formula  space group  method  result  measured
Sr2ZrAlO6  Fm-3m  SCAN  mean density of states in a window of roughly ±0.2 eV centred on E_F 0.448 states/eV per atom  -
Ti2N  P-3m1  MACE-MPA-0 (machine-learned potential)  atomic volume 12.4 Å3/atom  Ti2N (I41/amd): volume 12.58 Å³/atom (diffraction)
orthorhombic rubidium yttrium lutetium fluoride RbYLuF7  Amm2  r2SCAN meta-GGA  atomic volume 16.8 Å3/atom  -
tetragonal beryllium silver bromide BeAg2Br4  I-42m  DFT (PBEsol)  electron effective mass 0.28 mₑ  -